Calculated properties

r²SCANh predicts that HgGeN2 [Pna2_1, #33] has a calculated least direct gap of 1.09 eV, a density of 9.35 g/cm³ and an energy above competing phases of 392 meV/atom. HSE06 predicts that BaSbTe3 [P212121] has a calculated least direct gap of 0.84 eV. HSE06 gives Ga2Si2O7 [P21/c] a calculated least direct gap of 5.84 eV, a density of 4.21 g/cm³ and an energy above competing phases of 41 meV/atom. r2SCAN predicts that Ti3SnO8 [Cmmm] has a calculated least direct gap of 2.18 eV. HSE06 gives Nd2CdO2Se2 [P4_2/nmc, #137] (remark: 4f levels left out) a calculated least direct gap of 3.02 eV and a calculated band gap with spin-orbit coupling of 2.90 eV. HSE06 gives HgZnSeS [R3m] a calculated least direct gap of 1.17 eV, a density of 6.39 g/cm³ and an energy above competing phases of 69 meV/atom. HSE06+D3 predicts that orthorhombic InS has a calculated least direct gap of 2.37 eV, a density of 5.38 g/cm³ and an energy above competing phases of -37 meV/atom. In the lab, it shows a smallest direct gap of 2.58 eV (orthorhombic, single crystal, 10 K, optical absorption) and a density of 5.2 g/cm³ (orthorhombic, 298 K). HSE06 predicts that MgHfN2 [Pnma, #62] has a calculated least direct gap of 1.04 eV.